AcNi2As2 in Imm2, orthorhombic was studied in DFT (r2SCAN), where its cell volume per atom equals 19.0 A^3/atom.
Within r2SCAN+rVV10, Cs2Be7FeHf8Te8 in P1 is found to have a cell volume per atom of 24.2 A^3/atom.
Within DFT (r2SCAN), Zn6SnO8 in Fm-3m, cubic is found to have a cell volume per atom of 10.6 A^3/atom.
LaReO4(CO3) in Pca21 was studied in r2SCAN+rVV10, where its cell volume per atom equals 15.8 A^3/atom.
Hf3C2N in P-3m1 was studied in DFT (r2SCAN), where its cell volume per atom equals 12.2 A^3/atom.
LiMgNiScO4 in P4/mmm, tetragonal was studied in r2SCAN+U, where its cell volume per atom equals 9.4 A^3/atom.
Within DFT (r2SCAN), CaIn2Pb4 in P-1, triclinic is found to have a cell volume per atom of 29.5 A^3/atom.
Sr2IrSbO6 in P21/c, monoclinic was studied in DFT (r2SCAN), where its cell volume per atom equals 12.7 A^3/atom.
Within r2SCAN+rVV10, CdInGaS4 in I-4, tetragonal is found to have a cell volume per atom of 24.3 A^3/atom. When CdInGaS4 (P3m1) is measured, the volume is 24.13 Å³/atom (diffraction).
AlSn2I3Cl4 in P-3, trigonal was studied in HSE06+D3, where its cell volume per atom equals 34.8 A^3/atom.
KGdSiO4 in Pnma, orthorhombic was studied in DFT (r2SCAN), where its cell volume per atom equals 14.9 A^3/atom.
CuCd(OH)Cl2 in P-3m1 was studied in r2SCAN+rVV10, where its cell volume per atom equals 16.6 A^3/atom.
Within DFT (r2SCAN), Rb3La2AuS4 in P21/m is found to have a cell volume per atom of 32.6 A^3/atom.
Ba2Y2O5 in C2/m was studied in DFT (r2SCAN), where its cell volume per atom equals 17.4 A^3/atom.
MgPd8Sb2 in Immm, orthorhombic was studied in DFT (r2SCAN), where its cell volume per atom equals 16.6 A^3/atom.
Sr3Nb2O8 in R-3m, rhombohedral was studied in r2SCAN+rVV10, where its cell volume per atom equals 15.4 A^3/atom.
Within DFT (r2SCAN), Ca3CdO4 in Pm-3m, cubic is found to have a cell volume per atom of 13.5 A^3/atom.
Within DFT (r2SCAN), HfSi2 in P4/nmm, tetragonal is found to have a cell volume per atom of 16.6 A^3/atom. Experiment gives HfSi2 (Cmcm) a volume of 16.23 Å³/atom (diffraction).
Hf2Al in P63/mmc, hexagonal was studied in DFT (r2SCAN), where its cell volume per atom equals 19.7 A^3/atom.
TcIn26P26Se in F-43m, cubic was studied in r2SCAN+rVV10, where its cell volume per atom equals 25.5 A^3/atom.
Within r2SCAN+rVV10, ordered RuSe1.5S0.5 in P21, monoclinic is found to have a cell volume per atom of 16.9 A^3/atom.
Within DFT (r2SCAN), Pb2ThO4 in R-3m, rhombohedral is found to have a cell volume per atom of 19.2 A^3/atom.
Hf10C6As5 in P63/mmc, hexagonal was studied in DFT (r2SCAN), where its cell volume per atom equals 15.3 A^3/atom.
Within DFT-PBEsol, Nb3Pd7Te2 in Immm, orthorhombic is found to have a cell volume per atom of 18.4 A^3/atom.
Within DFT (r2SCAN), Cu5CoAs2Se4 in P-6m2, hexagonal is found to have a cell volume per atom of 19.9 A^3/atom.
Na6O2Te in Pbam, orthorhombic was studied in hybrid DFT (HSE06), where its cell volume per atom equals 20.6 A^3/atom.
HfGe2MoTe3O2F16 in C2, monoclinic was studied in r2SCAN+rVV10, where its cell volume per atom equals 15.2 A^3/atom.
Within DFT (r2SCAN), CaCu31 in Pm-3m, cubic (spin polarization neglected) is found to have a cell volume per atom of 11.9 A^3/atom.
NaCa3AlAs2Se2 in P21/c was studied in r2SCAN+rVV10, where its cell volume per atom equals 24.3 A^3/atom.
Within DFT (r2SCAN), BaSc15C10 in Im-3m, cubic is found to have a cell volume per atom of 16.6 A^3/atom.
Within HSE06+D3, Cd4(OH)ICl2F4 in R-3m is found to have a cell volume per atom of 17.4 A^3/atom.
YHf6N9 in R-3 was studied in DFT-PBEsol, where its cell volume per atom equals 13.6 A^3/atom.